According to DFT (r2SCAN), RbKCd2F6 (Fm-3m) has a density of 4.475 g/cm³, a mean distance to the nearest neighbour of 2.390 Å, a lattice constant a of 8.827 Å and a mean distance from the Cd site to its 6 nearest neighbours of 2.207 Å.
According to DFT-PBE, In2GaAlP4 (Pm) has a density of 3.982 g/cm³, a mean distance to the nearest neighbour of 2.431 Å, a lattice constant a of 6.644 Å, a lattice constant b of 4.030 Å, a lattice constant c of 7.011 Å and a β of the conventional cell of 90.02 °.
According to DFT-PBEsol, MnWSi2 (Amm2) has a density of 9.455 g/cm³, a mean distance to the nearest neighbour of 2.392 Å, a lattice constant a of 3.973 Å, a lattice constant b of 3.010 Å, a lattice constant c of 8.664 Å and a mean distance from the Si site to its 2 nearest neighbours of 2.424 Å.
According to DFT-PBEsol, PtPdGeSi (Pmn2_1) has a density of 10.86 g/cm³, a mean distance to the nearest neighbour of 2.448 Å, a lattice constant a of 3.581 Å, a lattice constant b of 5.696 Å, a lattice constant c of 6.033 Å and a mean distance from the Pd site to its 10 nearest neighbours of 2.696 Å.
At the DFT (r2SCAN) level, Ta2S5 (C2/m) shows a density of 4.130 g/cm³, a mean distance to the nearest neighbour of 2.292 Å, a lattice constant a of 9.728 Å, a lattice constant b of 8.312 Å, a lattice constant c of 6.570 Å and a β of the conventional cell of 127.8 °.
At the PBE+D3(BJ) level, W2Nb2Se7Te (P3m1) shows a density of 8.172 g/cm³, a mean distance to the nearest neighbour of 2.578 Å, a lattice constant a of 3.372 Å, a lattice constant c of 25.47 Å and a mean distance from the Nb site to its 6 nearest neighbours of 2.582 Å.
According to DFT-PBEsol, PtAg3 (Pm-3m) (+0.75% biaxial strain in the (001) plane) has a density of 13.33 g/cm³, a mean distance to the nearest neighbour of 2.829 Å, a shortest distance from Ag to its first shell of neighbours of 2.829 Å, a longest distance from Ag to its first shell of neighbours of 2.855 Å and a strain normal to the (001) plane of -1.091 %.
At the DFT-PBEsol level, Co2PBi (P-6m2) shows a density of 9.969 g/cm³, a mean distance to the nearest neighbour of 2.366 Å and a lattice constant a of 3.256 Å.
According to DFT-PBE, Sr2Ag2AsSb (P-6m2) has a density of 5.942 g/cm³, a mean distance to the nearest neighbour of 2.947 Å, a lattice constant a of 4.700 Å, a lattice constant c of 8.584 Å and a mean distance from the Sb site to its 3 nearest neighbours of 2.714 Å.
According to DFT-PBEsol, wurtzite InP (P63mc) has a density of 4.767 g/cm³, a mean distance to the nearest neighbour of 2.544 Å, a lattice constant a of 4.150 Å, a lattice constant c of 6.810 Å and a shortest distance from In to another atom of 2.544 Å. In experiments on InP (F-43m), the density is 4.787 g/cm³ (300 K). In experiments on InP (P63mc), a = 4.142, c = 6.801 Å (nanostructure, X-ray diffraction).
According to DFT-PBE, L12 FePd3 has a density of 10.60 g/cm³, a mean distance to the nearest neighbour of 2.749 Å, a lattice constant a of 3.888 Å and a mean distance from the Pd site to its 12 nearest neighbours of 2.749 Å. As measured, FePd3 (Pm-3m) has a = 3.853 Å (AuCu3 type, partially ordered, 9% Pd on Fe sites, X-ray powder diffraction).
At the DFT (LDA) level, Ga5P2As2Sb (R3m) shows a density of 5.110 g/cm³, a mean distance to the nearest neighbour of 2.394 Å, a lattice constant a of 3.970 Å, a lattice constant c of 48.71 Å and a mean distance from the Ga site to its 4 nearest neighbours of 2.435 Å.
At the DFT (r2SCAN) level, rock-salt NaF shows a density of 2.898 g/cm³, a mean distance to the nearest neighbour of 2.291 Å, a lattice constant a of 4.583 Å and a mean distance from the Na site to its 6 nearest neighbours of 2.291 Å. In the lab, NaF (Fm-3m) shows a density of 2.839 g/cm³ (halite type, X-ray density) and a = 4.628 Å (halite structure).
At the DFT-PBE level, Cs2TiCl6 (Fm-3m) shows a density of 2.937 g/cm³, a mean distance to the nearest neighbour of 2.675 Å, a lattice constant a of 10.60 Å and a mean distance from the Ti site to its 6 nearest neighbours of 2.366 Å. When Cs2TiCl6 (Fm-3m) is measured, the density is 3.28 g/cm³ (298 K) and a = 10.24 Å.
At the DFT-PBEsol level, Lu2NiSi3 (P-6m2) shows a density of 8.037 g/cm³, a mean distance to the nearest neighbour of 2.494 Å, a lattice constant a of 3.948 Å, a lattice constant c of 7.546 Å and a mean distance from the Lu site to its 12 nearest neighbours of 2.959 Å.
At the DFT-PBE level, InBP2 (P3m1) shows a density of 4.237 g/cm³, a mean distance to the nearest neighbour of 2.142 Å, a lattice constant a of 3.653 Å, a lattice constant c of 6.360 Å and a mean distance from the In site to its 4 nearest neighbours of 2.476 Å.
At the DFT (LDA) level, zinc-blende GaSb (F-43m) (+0.8% biaxial strain in the (110) plane) shows a density of 5.660 g/cm³, a mean distance to the nearest neighbour of 2.629 Å, a shortest distance from Sb to its first shell of neighbours of 2.629 Å, a longest distance from Sb to its first shell of neighbours of 2.637 Å and a strain normal to the (110) plane of -0.436 %. Experiment gives unstrained GaSb (zincblende, F-43m) a density of 5610 kg/m³ (298 K).
At the DFT-PBEsol level, hcp Li shows a density of 0.574 g/cm³, a mean distance to the nearest neighbour of 3.047 Å, a lattice constant a of 3.047 Å, a lattice constant c of 4.991 Å and a mean distance from the Li site to its 12 nearest neighbours of 3.050 Å. Experimentally, it has a density of 0.544 g/cm³ (hcp, 78 K, X-ray diffraction) and a = 3.111 Å (hexagonal).
According to DFT-PBEsol, cubic diamond (C) has a density of 3.557 g/cm³, a mean distance to the nearest neighbour of 1.539 Å, a lattice constant a of 3.553 Å and a mean distance from the C site to its 4 nearest neighbours of 1.539 Å. In experiments on C (Fd-3m), the density is 3.51 g/cm³ (diamond, 298 K, type I) and a = 3.567 Å (diamond, 298 K, natural specimen, X-ray diffraction).
At the DFT-PBE level, MgFe2O4 (Cmcm) shows a density of 4.802 g/cm³, a mean distance to the nearest neighbour of 2.003 Å, a lattice constant a of 2.900 Å, a lattice constant b of 9.694 Å and a mean distance from the Fe site to its 6 nearest neighbours of 2.042 Å. As measured, MgFe2O4 (spinel, Fd-3m) has a density of 4.52 g/cm³ (given as specific gravity).
According to rev-vdW-DF2, Ge2SbBiTe5 (P3m1) has a density of 6.703 g/cm³, a mean distance to the nearest neighbour of 3.018 Å, a lattice constant a of 4.303 Å, a lattice constant c of 17.21 Å and a mean distance from the Bi site to its 6 nearest neighbours of 3.166 Å.
According to DFT (r2SCAN), Sr2CdGeO5 (Pmm2) has a density of 5.279 g/cm³, a mean distance to the nearest neighbour of 2.074 Å, a lattice constant a of 4.011 Å, a lattice constant b of 7.956 Å, a lattice constant c of 4.340 Å and a mean distance from the Sr site to its 7 nearest neighbours of 2.653 Å.
According to DFT-PBEsol, Sr2TiMnO6 (P4/mmm) has a density of 5.515 g/cm³, a mean distance to the nearest neighbour of 2.058 Å, a lattice constant a of 5.404 Å, a lattice constant c of 3.856 Å and a mean distance from the Mn site to its 6 nearest neighbours of 1.895 Å.
At the DFT-PBEsol level, YAl5N6 (P3m1) shows a density of 3.697 g/cm³, a mean distance to the nearest neighbour of 1.920 Å, a lattice constant a of 3.199 Å, a lattice constant c of 15.60 Å and a mean distance from the Y site to its 4 nearest neighbours of 2.161 Å.
According to DFT-PBEsol, CoNi2Pd2 (R3m) has a density of 10.51 g/cm³, a mean distance to the nearest neighbour of 2.526 Å, a lattice constant a of 2.614 Å, a lattice constant c of 31.17 Å and a mean distance from the Pd site to its 12 nearest neighbours of 2.611 Å.
According to rev-vdW-DF2, rock-salt SnSe (biaxially strained by +1.5% in the (001) plane) has a density of 5.837 g/cm³, a mean distance to the nearest neighbour of 3.006 Å, a shortest distance from Sn to its first shell of neighbours of 3.006 Å, a longest distance from Sn to its first shell of neighbours of 3.058 Å and a strain normal to the (001) plane of -0.217 %. Experimentally, unstrained SnSe (Pnma) has a density of 6.179 g/cm³.
At the DFT-PBEsol level, Ta2CN (Cm) shows a density of 14.73 g/cm³, a mean distance to the nearest neighbour of 2.219 Å, a lattice constant a of 5.948 Å, a lattice constant b of 11.42 Å, a lattice constant c of 5.944 Å and a β of the conventional cell of 120.0 °.
At the DFT-PBE level, LiPdCu (Imma) shows a density of 6.373 g/cm³, a mean distance to the nearest neighbour of 2.627 Å, a lattice constant a of 4.860 Å, a lattice constant c of 7.073 Å and a mean distance from the Pd site to its 12 nearest neighbours of 2.755 Å.
According to DFT (LDA), Pb2HfTiO6 (P4/mmm) has a density of 9.629 g/cm³, a mean distance to the nearest neighbour of 2.121 Å, a lattice constant a of 4.004 Å, a lattice constant c of 7.924 Å and a mean distance from the Hf site to its 6 nearest neighbours of 2.023 Å.
According to DFT-PBEsol, WSeO6 (P4mm) (remark: doubtful) has a density of 5.731 g/cm³ and a lattice constant c of 4.030 Å.
At the rev-vdW-DF2 level, WNbSe2Te2 (P3m1) shows a density of 8.085 g/cm³, a mean distance to the nearest neighbour of 2.659 Å, a lattice constant a of 3.488 Å, a lattice constant c of 26.90 Å and a mean distance from the Nb site to its 6 nearest neighbours of 2.656 Å.
At the DFT-PBEsol level, cristobalite-type GeO2 (P4_12_12) shows a density of 3.899 g/cm³, a mean distance to the nearest neighbour of 1.753 Å, a lattice constant a of 4.981 Å and a mean distance from the Ge site to its 4 nearest neighbours of 1.754 Å. When it is measured, a = 4.99, c = 7.06 Å (α-cristobalite type). When GeO2 (amorphous) is measured, the density is 3.604 g/cm³.